Simulation summary

Calculations on Rb3FeCl5 (Cmcm, #63) with r2SCAN+U+rVV10 yield an enthalpy of formation of -1.86 eV/atom.
Calculations on CsSrAs (P4/nmm, #129) with r2SCAN+rVV10 yield a net spin moment of 0.00 μB/atom.
With PBE, we obtain for cubic Sr2CrSbO6 an enthalpy of formation of -2.20 eV/atom.
With r2SCAN+rVV10, we obtain for SbF3 (R-3, #148) a net spin moment of 0.00 μB/atom.
Calculations on pyrite-type RuTe2 with r2SCAN yield a net spin moment of 0.00 μB/atom.
Measurements on AgVO3 (C2/c) find a volume of 14.08 Å³/atom (diffraction). With PBE, we obtain for AgVO3 (R32, #155) an average volume per atom of 29.8 Å3/atom.
Calculations on GdAlSi (P-6m2) with r2SCAN yield a net spin moment of 0.00 μB/atom.
With r2SCAN+rVV10, we obtain for AlMoCl6 (P-31m, #162) an enthalpy of formation of -1.56 eV/atom.
With PBE, we obtain for NaReO4 (P6_222, #180) an average volume per atom of 21.0 Å3/atom.
With the learned potential PET-OMat, at its own relaxed structure and not DFT's, we obtain for Ca2NiC (Immm) a MLIP-relaxed volume of 23.05 Å3/atom, a MLFF-predicted E_form after MLFF relaxation of -0.069 eV/atom and a formation energy with respect to competing phases, with relaxations and energies from the same ML interatomic potential of 87 meV atom⁻¹.
With r2SCAN+rVV10, we obtain for Ag2Y2MgTe5 (R3m) a net spin moment of 0.00 μB/atom.
With r2SCAN, we obtain for BaAg2Sn2 (I4/mmm) a net spin moment of 0.00 μB/atom.
With r2SCAN+D4, we obtain for NO2 (P6_3mc, #186) a net spin moment of 0.00 μB/atom.
With r2SCAN, we obtain for Cs2CaNiF6 (Fm-3m, #225) (remark: the magnetic order is undecided) a maximum local magnetic moment of 1.74 μ_B, a net magnetization of 0.00 T and an energy of the lowest non-ferromagnetic order relative to the ferromagnetic state of 0.0 meV per magnetic atom.
With r2SCAN, we obtain for CuScCl4 (Cmcm, #63) a G-modulus of 13 GPa and a tensile modulus of 34 GPa.
Calculations on CuSi2O5 (Cmc2_1, #36) with r2SCAN+rVV10 yield a theoretical minimum direct energy gap of 2.67 eV.
As measured, RbCl (Fm-3m) has a volume of 35.63 Å³/atom (diffraction). With r2SCAN, we obtain for rock-salt RbCl (Fm-3m, #225) an average volume per atom of 36.2 Å3/atom.
Calculations on LiMnFe2O4 (I-4m2, #119) with r2SCAN yield a net spin moment of 0.00 μB/atom.
Calculations on SrS2 (I4/mcm, #140) with r2SCAN yield a net spin moment of 0.00 μB/atom.
Calculations on YAuSn (P6_3mc, #186) with r2SCAN+rVV10 yield a mass per unit volume of 9.66 g cm⁻³, an energy of cohesion of 4.80 eV/atom and a density of states at the Fermi energy of 0.121 per eV per atom.
Calculations on GdIrSn (P-62m, #189) with PBE yield a G-modulus of 34 GPa and a tensile modulus of 92 GPa.
With PBEsol, harmonic, we obtain for Cs3Mg2F7 (I4/mmm, #139) a lowest Γ-point optical phonon frequency (PBEsol, negative if imaginary) of 50 1/cm, a highest Γ-point phonon frequency without LO-TO splitting (PBEsol) of 465 1/cm, a lowest phonon frequency at cell-doubling q-points (PBEsol, negative if imaginary) of 18 1/cm, a GGA-PBEsol frequency of the leading phonon instability (negative, 0 if absent) of 0 1/cm, an ω_max (PBEsol phonons) of 474 1/cm and a centroid of the PBEsol phonon density of states of 207 1/cm.
Calculations on Lu2BeC2 (I4/mmm, #139) with r2SCAN yield a mass per unit volume of 9.00 g cm⁻³, an energy above the convex hull of competing phases of -22 meV atom⁻¹, an energy of cohesion of 6.00 eV/atom and a density of states at the Fermi energy of 0.18 per eV per atom.
With r2SCAN+U, we obtain for Li2AlMoO4 (P2/c, #13) an average volume per atom of 8.9 Å3/atom.